DFT results

Crystal	Space group	Case	experimental value	Method	Remark	Result
monoclinic ordered Sc0.5In0.25Al0.25N	C2/m, no. 12	-	-	DFT-PBE	-	lowest zone-center optical phonon frequency (negative if imaginary) 143.2 cm^-1; average high-frequency dielectric constant 8.455; isotropically averaged refractive index n(λ → ∞) 2.908
trigonal NiCdSn2	P-3m1, no. 164	-	-	DFT-PBEsol	without LO-TO splitting	highest-frequency Γ mode without LO–TO splitting 199 cm^-1
WZ AlAs	-	-	AlAs (F-43m): formation enthalpy -27.8 kcal/mol (298 K)	RPBE+D3	doubtful: it includes the strain energy of another functional's geometry	ΔHf -0.48 eV/atom
rhombohedral AlGaO3	R-3, no. 148	-	-	DFT-PBEsol	-	bulk modulus B 230 GPa
rhombohedral ordered In0.5Ga0.5As0.5Sb0.5	R3m, no. 160	-	-	DFT (LDA)	-	DOS within ~0.4 eV of EF 0.128 states/eV per atom
orthorhombic Nb6AsP5	Imm2, no. 44	-	-	PET-OMAD-S (machine-learned potential)	-	lowest zone-center optical phonon frequency (negative if imaginary) 118.3 cm^-1
ZnO	-	thin (10-10)-oriented layer, about 14 Å thick, with nickel in place of the outermost zinc	-	DFT-r2SCAN	-	maximum site-projected spin moment 1.517 μ_B
monoclinic PtCu2Al2	C2/m, no. 12	-	-	DFT-PBE	-	smallest interatomic separation 2.536 angstrom
orthorhombic ordered Cd0.5Zn0.5O	Pmn21, no. 31	neutral O self-interstitial (O_i), 32-atom host supercell	-	DFT-PBEsol	-	max. displacement of host atoms 0.770 angstrom
ScNbO4	Pc	-	ScNbO4 (monoclinic wolframite-type, P2/c): band gap 4.8 eV (powder, UV-vis diffuse reflectance)	GW (G0W0 from PBE)	-	theoretical VBM–CBM gap 4.04 eV
PdTe2	-	(10-10) film, about 10 Å thick	-	DFT (LDA)	doubtful	DOS within ~0.2 eV of EF 0.290 states/eV per atom
trigonal ordered Hg0.5Zn0.5S(11-20) surface	P3m1, no. 156	3.9 Å thick film	-	HSEsol	-	electron affinity χ 3.55 eV